Computed values

cubic titanium tantalum iron antimonide (TiTa3Fe4Sb4) [P-43m]
functional: DFT (r2SCAN)
formation energy: -0.21 eV/atom

Fe5Co4Al [P4mm]
functional: DFT (r2SCAN)
formation energy: -0.22 eV/atom

tetragonal radium lanthanum iron oxide (RaLaFe2O5) [P4/mmm]
functional: hybrid DFT (HSE06)
formation energy: -2.42 eV/atom

triclinic PbHg3CdZn4Sn3O16 [P1]
functional: DFT (r2SCAN)
formation energy: -1.31 eV/atom

cubic thallium selenide (TlSe) [Fm-3m]
functional: r²SCAN+rVV10
formation energy: -0.34 eV/atom
observed: TlSe (α, I4/mcm): formation enthalpy -61 kJ/mol (298.15 K, electrochemical cell)

trigonal Ni9Ge2Si [P-3m1]
functional: DFT (r2SCAN)
formation energy: -0.23 eV/atom

cubic ordered Ga0.25Al0.75N [P-43m]
functional: DFT (r2SCAN)
formation energy: -1.37 eV/atom

tetragonal scandium titanium copper oxide (Sc2Ti2Cu2O) [I4/mmm]
functional: DFT (r2SCAN)
formation energy: -1.00 eV/atom

orthorhombic niobium iridium boride (Nb2IrB2) [Cmmm]
functional: DFT-PBEsol
formation energy: -0.72 eV/atom

cubic magnesium indium fluoride (MgInF3) [Pm-3m]
functional: r²SCAN+rVV10
formation energy: -2.99 eV/atom

orthorhombic yttrium beryllium carbide (YBe2C4) [Cmcm]
functional: DFT-PBEsol
formation energy: 0.33 eV/atom

Sc6ON2 [P-3m1]
functional: DFT (r2SCAN)
formation energy: -1.63 eV/atom

tetragonal Zr-Ta-Nb-Al compound Zr2Ta2NbAl15 [P4/mmm]
functional: DFT-PBEsol
formation energy: -0.37 eV/atom

trigonal Hf-Ti-Ta compound HfTi2Ta3 [P3m1]
functional: DFT (r2SCAN)
formation energy: 0.10 eV/atom

tetragonal Sc-Zr-Ta-Os compound ScZrTaOs3 [P4mm]
functional: DFT (r2SCAN)
formation energy: -0.58 eV/atom

Cu2Mg7S8 [P-3m1]
functional: DFT (r2SCAN)
formation energy: -1.38 eV/atom

tetragonal cesium lithium germanide (Cs3LiGe9) [P4]
functional: DFT (r2SCAN)
formation energy: -0.16 eV/atom

rhombohedral cadmium indium tin oxide (CdInSn2O6) [R3]
functional: DFT (r2SCAN)
formation energy: -1.60 eV/atom

tetragonal Sc-Cu-Bi compound Sc4CuBi2 [P-4m2]
functional: r²SCAN+rVV10
formation energy: -0.45 eV/atom

η-Hf3N2
functional: r²SCAN+rVV10
formation energy: -1.68 eV/atom

hexagonal vanadium tungsten carbide (V2WC2) [P63mc]
functional: DFT (r2SCAN)
formation energy: -0.37 eV/atom

Zr2Ta3Re [P63/mmc]
functional: DFT (r2SCAN)
formation energy: -0.21 eV/atom

rock-salt GdN
functional: r²SCAN+rVV10
formation energy: -1.86 eV/atom
observed: formation enthalpy -331 kJ/mol (rock salt)

tetragonal Y-Ga compound YGa2 [I41/amd]
functional: DFT (r2SCAN)
formation energy: -0.76 eV/atom
observed: YGa2 (P6/mmm): formation enthalpy -204 kJ/mol (give or take 0.024, by direct synthesis calorimetry)

tetragonal thallium beryllium indium fluoride (Tl2BeIn4F8) [P-4n2]
functional: r²SCAN+rVV10
formation energy: -2.19 eV/atom

tetragonal BaSrPbTiO6 [I-4]
functional: DFT (r2SCAN)
formation energy: -2.64 eV/atom

orthorhombic Sc2Ti2V3Mo5B8C4 [Amm2]
functional: DFT-PBEsol
formation energy: -0.72 eV/atom

Er2Ta3Ir15 [P4/mmm]
functional: DFT (r2SCAN)
formation energy: -0.69 eV/atom

orthorhombic zirconium tantalum gallium boride (Zr2Ta2GaB6) [Cmmm]
functional: DFT (r2SCAN)
formation energy: -0.76 eV/atom

BiIn4Sb3O16 [P-1]
functional: DFT (r2SCAN)
formation energy: -1.61 eV/atom

RuZn [Pm-3m]
functional: DFT (r2SCAN)
formation energy: 0.09 eV/atom

cubic titanium tungsten oxide (Ti4W2O) [Fd-3m]
functional: DFT (r2SCAN)
formation energy: -0.69 eV/atom